Compound	Space group	System	Method	Calculated band gap [eV]	experiment
Zn3P2S8	P-4n2	on the r2SCAN structure	HSE06	3.5	band gap 3.12 eV (optical)
huntite-type gadolinium ferroborate	-	-	r2SCANh	3.2	-
rock salt lanthanum monophosphide	-	-	RPBE	0.0	-
scheelite-type lithium gadolinium tetrafluoride	-	-	BEEF-vdW	4.6	-